sodium hydrogen selenate (No. 14) by DFT (PBE) => volume 13.9 Å³/atom [observed: volume 13.01 Å³/atom (diffraction)]
ordered Hf0.5Zr0.5Se2 (No. 166) by r2SCAN+rVV10 => volume 21.9 Å³/atom
SrBaZr2O6 (Pmm2) by WC => calculated smallest direct gap 3.475 eV
Mg2Pd3O8 (No. 186) by DFT (PBEsol) => calculated density 5.736 g/cm^3, mean nearest-neighbor separation 1.981 Å, lattice parameter a 6.054 Å, lattice constant c 9.046 Å, average of the 6 shortest interatomic distances from the Pd site 2.002 Å
BiSbCl3I3 (No. 143) by GW (G₀W₀@PBE) => calculated band gap 3.16 eV
AgAuSSe (No. 160) by LAK => D(E) averaged from about 0.2 eV below to about 0.2 eV above E_F 0.809 states/eV per atom, Fermi velocity averaged over the Fermi surface 4.585 10⁵ m/s
GaB4As5 (No. 8) by PET-OMAD-S (machine-learned potential) => volume 15.1 Å³/atom
calcium iodide, nanosheet by rSCAN => IP 7.03 eV
Ga4AlP2As3 (R3m), -0.5% biaxial strain in the (0001) plane by PET-OMAD-S (machine-learned potential) => volume 21.5 Å³/atom
Ba2LaFe3O9 (No. 164), +2% uniaxial strain along [11-20] by PET-OMat-S (machine-learned potential) => volume 12.8 Å³/atom
CoPt2NiSi4 (Pm), +3% biaxial strain in the (001) plane by DFT (PBE) => distance from platinum to the furthest atom in its first coordination sphere 2.904 Å, ε_⊥ (normal to the (001) plane) -2.705 %
MgTiO3 (C2/m), +1% biaxial strain in the (001) plane by rSCAN => electron band mass 5.18 m_0